Simulation summary

According to r²SCAN, the (211) cubic Ru₃Sb₃Sn₄ surface (space group Im3̄m, no. 229) has a vacuum work function of 4.5 eV.
At the r2SCAN+D4 level, SbIF2 (space group Pca21) shows a formation energy of -1.7 eV per atom.
At the Boltzmann equation in the hybrid HSE06 level, MgZn7O8 (space group P3m1) shows an anisotropy factor κ_lat(max)/κ_lat(min) at T = 300 K from the BTE with the HSE06 hybrid functional of 1.11, a lowest directional lattice thermal conductivity at 300 K from the Boltzmann transport equation with HSE06 of 33.28 W/(m K), a mean relative phonon linewidth at 300 K (BTE, HSE06) of 0.90 %, an average lattice thermal conductivity at 300 K from the Boltzmann transport equation (HSE06) of 34.55 W/(m K) and an isotropically averaged κph for 20 nm grains at 300 K at the HSE06 level of 6.3 W/(m K).
According to r2SCAN+U, MnFe2TiO6 (space group R3) has a modulus of rigidity (G) of 82 GPa and a Young's modulus of 216 GPa.
At the HSEsol level, Li2CaSnGeTe3Se (space group R3m) shows a calculated minimum vertical gap between the valence and conduction bands of 1.22 eV, a calculated Eg^SOC of 1.05 eV, a crystal density of 5.08 g/cm^3 and a formation energy with respect to competing phases of 61 meV atom⁻¹.
According to r²SCAN, tetragonal Mn₅Sn₇ (space group I4mm, no. 107) has a bulk modulus B0 of 54 GPa.
According to r²SCAN, marcasite-type copper diselenide has a width of the photon-energy interval showing hyperbolic behaviour of 0.00 eV, a CIELAB chroma C*ab of 6, a CIE 1976 lightness (L*) of 69, a colour coordinate a* of -3, a CIE 1976 colour parameter b* of -5 and a smallest principal plasma frequency ħω_p of 4.30 eV.
According to rev-vdW-DF2, orthorhombic ruthenium diarsenide (RuAs₂) (space group Cmce, no. 64) has an average volume per atom of 17 Å^3/atom. As measured, RuAs2 (Pnnm) has a volume of 16.61 Å³/atom (diffraction).
At the r2SCAN+rVV10 level, monoclinic Ga₂In₆S₇Se (space group Pm, no. 6) shows an orientation-averaged dn/dp of 82.26 10⁻³ per GPa, a highest photoelastic stress coefficient of 31.78 per TPa, a maximum acousto-optic figure of merit M2 for longitudinal waves of 299.51 10⁻¹⁵ s³/kg and a highest value of the Brillouin figure n⁷p²/(ρv) of 4484 10⁻⁹ m² s/kg.
According to r²SCAN, Mg3BeS4 (space group P-43m) has a formation energy of -1.5 eV per atom.
At the r²SCAN level, Sr2Hf7O16 (space group R-3) shows an ε∞ (r2SCAN) of 4.23.
According to LDA, the (001) surface of Ti2Ta (space group I4/mmm) has a surface energy per unit area of 1.8 J m⁻².